DFT results

Rb2Na3LiH6 [C2]
functional: r2SCAN+D3(BJ)
volume: 16.6 Å³/atom

Mg$_{2}$Cu$_{3}$P [R$\bar{3}$m]
functional: r2SCAN+D3(BJ)-ATM
volume: 13.7 Å³/atom

Al$_{4}$NP$_{2}$As [Pm]
functional: PBEsol
volume: 17.9 Å³/atom

BeAg2TiSe4 [I-4, #82]
functional: HSE06
volume: 23.4 Å³/atom

Zr$_{2}$Hf$_{3}$Ir [R$\bar{3}$m]
functional: mBEEF
volume: 20.5 Å³/atom

FrRb$_{2}$Ag$_{3}$Bi$_{2}$ [R$\bar{3}$m]
functional: r2SCAN
volume: 36.6 Å³/atom

InAlBSb3 [Cm]
functional: HISS
volume: 26.8 Å³/atom

Ca2LaN2 [R-3m]
functional: rVV10
volume: 22.3 Å³/atom

A15 V3Au [Pm-3n]
functional: r2SCAN
volume: 14.2 Å³/atom
experimental value: V3Au (Pm-3m): volume = 15.57 Å³/atom (diffraction)

HfNbCr$_{4}$ [F$\bar{4}$3m]
functional: MS-B86bl
volume: 14.0 Å³/atom

LaCuS$_{2}$ [P3m1]
functional: PBEsol+D3(BJ)
volume: 20.9 Å³/atom
experimental value: LaCuS2 (P21/c): volume = 20.86 Å³/atom (diffraction)

PbSnSTe [C2/m]
functional: SG4
volume: 27.9 Å³/atom

Rh$_{4}$Pt [I4/m]
functional: PBEsol
volume: 13.8 Å³/atom

Sc$_{4}$P$_{3}$Se [Pm$\bar{3}$m]
functional: PBEsol
volume: 18.4 Å³/atom

Tl$_{2}$H$_{2}$I$_{3}$Br [Fmm2], -1% biaxial strain in the (001) plane
functional: SCAN+rVV10
volume: 30.9 Å³/atom

Nb$_{3}$SeS$_{5}$ [R3]
functional: HSE06+D3(BJ)
volume: 18.1 Å³/atom

ScInCO [R-3m]
functional: r2SCAN
volume: 14.0 Å³/atom

CsRbS [R$\bar{3}$m]
functional: HSE06
volume: 42.4 Å³/atom

L12 Pt$_{3}$Pb [Pm$\bar{3}$m]
functional: HISS
volume: 16.8 Å³/atom
experimental value: volume = 16.71 Å³/atom (diffraction)

Ge$_{3}$Si$_{5}$ [R3m], +1.6% uniaxial strain along [0001]
functional: Tersoff (force field)
volume: 21.2 Å³/atom

InGa$_{6}$P$_{5}$As$_{2}$ [R3m], -1.5% uniaxial strain along [11-20]
functional: PET-OMat-S (machine-learned potential)
volume: 22.2 Å³/atom

β-niobium subcarbide
functional: HSE06
volume: 13.8 Å³/atom

BaCdIn$_{3}$ [I$\bar{4}$m2], +1% uniaxial strain along [100]
functional: r2SCAN
volume: 29.6 Å³/atom

Zr$_{2}$Sn [I4/mmm]
functional: r2SCAN
volume: 22.5 Å³/atom